Calculated properties

CdAg2SiSe2Te2 in C2
functional: MACE-MPA-0 (machine-learned potential)
lowest optical phonon frequency at Γ (imaginary shown as negative): 31.34 1/cm

Si in C2/m, (010) plane strained biaxially by +1.2%
functional: GFN1-xTB (tight binding)
conduction-band effective mass: 0.47 m_e
measured: unstrained Si (Fd-3m): electron mass 0.26 mₑ (a conductivity mass)

LuAsO4 in P4/nbm
functional: HSE06 hybrid DFT
computed energy band gap: 5.0 eV

Zn4PbMgTe6 in P3m1
functional: GLLB-SC
computed energy band gap: 1.6 eV

Al4NiLa2Si2 in I4/mmm
functional: MACE-MPA-0 (machine-learned potential)
Voigt–Reuss–Hill shear modulus: 45.89 GPa
Hill-averaged Young's modulus: 114.7 GPa
C11: 139.8 GPa
C12: 46.72 GPa
C13: 40.70 GPa
C33: 151.6 GPa

AlNi5 in Pmmn
functional: r2SCAN meta-GGA
DOS within ~0.4 eV of E_F: 0.942 states/eV per atom
spin polarization near E_F: -52.95 %
Voigt–Reuss–Hill shear modulus: 94.50 GPa
Hill-averaged Young's modulus: 245.6 GPa
largest local spin magnetic moment μ_spin: 0.482 μB
Poisson's ratio (Voigt–Reuss–Hill average): 0.299

NaCdF3 in R3c, +2% uniaxial strain along [11-20], other dimensions held
functional: HSE06 hybrid DFT
mean nearest-neighbour (NN) spacing: 2.239 angstrom
minimum distance from Na to its nearest neighbors: 2.295 angstrom
longest Na–neighbour distance in the first coordination sphere: 2.428 angstrom

PrRbSe2 in R-3m, (10-10) plane strained biaxially by +2.4%
functional: GGA-PBEsol
strain component in the direction normal to (10-10): -1.624 %

SnAg2PbS4 in I222
functional: PET-OMAD-S (machine-learned potential)
remark: doubtful: it relaxed to a cell whose proportions differ from the given one's by over 8%
lowest optical phonon frequency at Γ (imaginary shown as negative): -41.16 1/cm

NiCo5Ti6 in Immm
functional: MACE-MPA-0 (machine-learned potential)
average volume per atom: 13 A^3/atom

ZnIrLa in P-62m
functional: GGA-PBEsol
average volume per atom: 20 A^3/atom

C4H3F2N in Pbca, at 2 GPa
functional: PET-OMat-S+D3(BJ) (machine-learned potential)
average volume per atom: 9 A^3/atom
measured: C4H3F2N (Pbca) at ambient pressure: volume 10.40 Å³/atom (120 K, diffraction)